crystal  symmetry  system  lab value  functional  remark  result
TaAu7  Im-3m, cubic  -  -  revPBE  -  volume per atom 18.3 Å³/atom
AlBN2  C2/m, monoclinic  -  -  LDA+SOC  -  volume per atom 10.3 Å³/atom
In3GaSe4  Cm  -  -  PBE+D3(BJ)  without LO-TO splitting  highest phonon wavenumber at q = 0 (without LO–TO splitting) 253 cm^-1
Mo4S3Se2Te3  P3m1  -  -  PBE+D3(BJ)  -  cell parameter a 3.305 Å; lattice parameter c 25.70 Å; theoretical density 6.970 g cm⁻³; mean NN distance 2.543 Å
KSrNbBiO6  F-43m  -  -  DFT-r2SCAN  -  average DOS within approximately ±0.2 eV of the Fermi level 0.170 states/eV per atom
Zr3VC4  Pm-3m, cubic  +2% equibiaxial strain in (110)  -  DFT-PBEsol  -  average DOS within approximately ±0.2 eV of the Fermi level 0.354 states/eV per atom; strain energy per atom 14.78 meV/atom; average in-plane stress (σxx + σyy)/2 (tensile > 0) 9.863 GPa
Ag2Cu3NiSn2  Pm, monoclinic  uniaxially strained by +3% along [001]  -  LDA (VWN)  -  average DOS within approximately ±0.2 eV of the Fermi level 0.359 states/eV per atom
Pd5InAs  P4/mmm, tetragonal  +3% equibiaxial strain in (001)  -  DFT-PBEsol  -  volume per atom 16.3 Å³/atom
GaAlS3  Cc  +1.5% biaxial strain in the (001) plane, other dimensions held  -  DFT-PBEsol  -  effective mass of electrons 0.31 mₑ
NaMn2F7  Cmmm  -  -  PBE+U  -  largest local magnetic moment (spin contribution) 3.850 μB
NiAs2O6  P-31m, trigonal  +2% biaxial strain in (0001), no Poisson relaxation  -  DFT-PBE  -  calculated Eg 1.02 eV
GeSi5N8  I-4  -1% biaxial strain in the (110) plane  -  GLLB-SC  -  effective mass of electrons 0.69 mₑ
trigonal tellurium  P3121, trigonal  -  bulk modulus = 23.02 GPa (hexagonal)  DFT-PBE  -  bulk modulus B 21 GPa
Pt2PdTiSi4  Pm, monoclinic  same cell size and shape as Pt2PdNiSi4  -  WC  -  average DOS within approximately ±0.2 eV of the Fermi level 0.541 states/eV per atom
Zn2Al3  C2/m, monoclinic  -  -  PBEsol+D3  -  calculated Eg 0.00 eV
ice VIII (water)  -  +1% equibiaxial strain in (001)  unstrained H2O (I41/amd): volume = 6.20 Å³/atom (diffraction)  revPBE+D3  -  volume per atom 5.8 Å³/atom